Calculated properties

Within HSE06, Ca4V3O7 (calcium vanadium oxide) in R-3 is found to have a largest atomic moment of 2.24 μB, a magnetisation of 0.00 T and a lead of parallel spins over the best other order of -113 meV per magnetic atom.
Cu2Al2O5 in C2/c was studied in r2SCAN, where its volume equals 10 Å³ per atom.
Within r2SCAN+U, copper(I) ferrite (CuFeO2) in P4_2/mmc is found to have a volume of 14 Å³ per atom. Experiment gives CuFeO2 (R-3m) a volume of 11.41 Å³/atom (diffraction).
Within r2SCAN+U, La3Mg4Sb5O21 in P1 is found to have a net moment of 0.0 μB per atom.
Within r2SCAN+U, CrTi2O6 (chromium titanium oxide) in P4_2/mnm is found to have a volume of 10 Å³ per atom.
Within r2SCAN+U, CaPbMn2O6 (calcium lead manganese oxide) in Pmc2_1 is found to have a volume of 11 Å³ per atom.
SiI4 in I-42m was studied in r2SCAN, where its density equals 3.69 g/cm³, its energy above competing phases equals -89 meV/atom and its cohesive energy equals 2.37 eV/atom. Measurements on SiI4 (Pa-3) find a density of 4.1 g/cm³ and a cohesive energy of 2.18 eV per atom (heats of formation).
Cs3Ag3Bi2 in I-43m was studied in r2SCAN, where its energy of formation equals -0.2 eV per atom.
Mn2IrCuSb2 (manganese iridium copper antimonide) in I-42d was studied in r2SCAN, where its bulk modulus equals 109 GPa.
the Ti-Cr-Ga compound Ti15CrGa8 in P-6m2 was studied in r2SCAN, where its energy of formation equals -0.4 eV per atom.
MnIrPt in P4mm was studied in r2SCAN, where its volume equals 14 Å³ per atom.
Within r2SCAN+U+rVV10, CrTiF7 (chromium titanium fluoride) in C222_1 is found to have a net moment of 0.0 μB per atom.